DFT results

* Cs$_3$TeO$_3$F$_3$ [R3]: SevenNet-l3i5 (machine-learned potential) (remark: without LO-TO splitting) top zone-centre optical mode 734 cm-1
* Mg$_2$CdZnTe$_4$ [P-42m]: r2SCAN (remark: without LO-TO splitting) top zone-centre optical mode 263 cm-1
* TiNbGe [I4/mmm], on the lattice of TiVGe: PBEsol (remark: without LO-TO splitting) top zone-centre optical mode 362 cm-1
* chalcopyrite CuAlS2 [I-42d], +3% biaxial strain in the (110) plane: LDA (remark: without LO-TO splitting) top zone-centre optical mode 427 cm-1; vs lab value: unstrained CuAlS2 (I-42d): highest zone-centre phonon 446 cm⁻¹ (single crystal, 300 K, Raman scattering)
* NaPVO4 [I-4], on the lattice of NaBVO4: PBEsol (remark: without LO-TO splitting) top zone-centre optical mode 1041 cm-1
* MgY$_2$ZrN$_4$ [I-42m]: r²SCAN+D3(BJ)-ATM (remark: without LO-TO splitting) top zone-centre optical mode 680 cm-1
* BaMn$_2$Bi$_2$ [P-3m1]: HISS (remark: not the ground state; without LO-TO splitting) top zone-centre optical mode 166 cm-1
* CuInSe2 [P3m1]: PBEsol (remark: without LO-TO splitting) top zone-centre optical mode 226 cm-1; vs lab value: CuInSe2 (I-42d): highest zone-centre phonon 212 cm⁻¹ (unpolarised far-infrared reflectivity)
* NbCu$_2$Ag [P4/mmm]: HSE06 (remark: without LO-TO splitting) top zone-centre optical mode 213 cm-1
* AgPt$_3$ [Pmmm]: r2SCAN (remark: without LO-TO splitting) top zone-centre optical mode 190 cm-1
* BeSnGe$_2$P$_4$ [I-4]: PBEsol (remark: without LO-TO splitting) top zone-centre optical mode 537 cm-1
* Mg$_2$HgZn$_2$S$_5$ [R3m]: r2SCAN (remark: without LO-TO splitting) top zone-centre optical mode 395 cm-1
* MgHg$_2$ZnS$_4$ [P3m1]: PBEsol (remark: without LO-TO splitting) top zone-centre optical mode 359 cm-1
* Cs$_2$NaInI$_4$ [P2/m]: r2SCAN (remark: without LO-TO splitting) top zone-centre optical mode 105 cm-1
* Ca$_2$AuO$_2$Cl [R-3m]: PBEsol (remark: without LO-TO splitting) top zone-centre optical mode 605 cm-1
* MgBi$_2$ZrO$_6$ [R-3]: r2SCAN (remark: without LO-TO splitting) top zone-centre optical mode 683 cm-1
* Zn$_2$Si [Fm-3m]: r2SCAN (remark: without LO-TO splitting) top zone-centre optical mode 243 cm-1
* HfTiNi$_6$ [Cmmm]: PBEsol (remark: without LO-TO splitting) top zone-centre optical mode 259 cm-1
* Y$_2$PtP [Amm2]: PBEsol (remark: without LO-TO splitting) top zone-centre optical mode 250 cm-1
* CaTl$_2$O$_2$ [R-3m]: PET-OMAD-S+D3(BJ) (machine-learned potential) (remark: without LO-TO splitting) top zone-centre optical mode 450 cm-1
* orthorhombic platinum silicide [Pnma]: SevenNet-l3i5 (machine-learned potential) (remark: without LO-TO splitting) top zone-centre optical mode 362 cm-1
* PdPtGe [F-43m]: PET-OMat-S (machine-learned potential) (remark: without LO-TO splitting) top zone-centre optical mode 208 cm-1
* SiAs [I4mm]: GAM (remark: without LO-TO splitting) top zone-centre optical mode 358 cm-1
* AgInTe$_2$O$_8$ [C2/m]: PET-MAD-S 1.6 (machine-learned potential) (remark: doubtful: it relaxed to a cell whose proportions differ from the given one's by over 8%; without LO-TO splitting) top zone-centre optical mode 825 cm-1
* KLiBe2Sb2 [P-3m1]: PBEsol (remark: without LO-TO splitting) top zone-centre optical mode 468 cm-1
* ScHfAu$_4$ [P4/mmm]: PBEsol (remark: without LO-TO splitting) top zone-centre optical mode 242 cm-1
* Cd3Mg2STe4 [R3m]: r2SCAN (remark: without LO-TO splitting) top zone-centre optical mode 360 cm-1
* MgAuZn$_2$Se$_4$ [I-42m], +2.4% biaxial strain in the (001) plane: PBEsol (remark: without LO-TO splitting) top zone-centre optical mode 275 cm-1
* Hg$_5$S$_4$Te [R3m]: r2SCAN (remark: without LO-TO splitting) top zone-centre optical mode 275 cm-1
* MgCaO2 [R-3m]: r²SCAN+D3(BJ) (remark: without LO-TO splitting) top zone-centre optical mode 537 cm-1
* MnPd2In [Fm-3m], at 10 GPa: PET-OMat-S (machine-learned potential) (remark: without LO-TO splitting) top zone-centre optical mode 205 cm-1
* CoAgSn4 [P4/mmm]: PBEsol (remark: without LO-TO splitting) top zone-centre optical mode 173 cm-1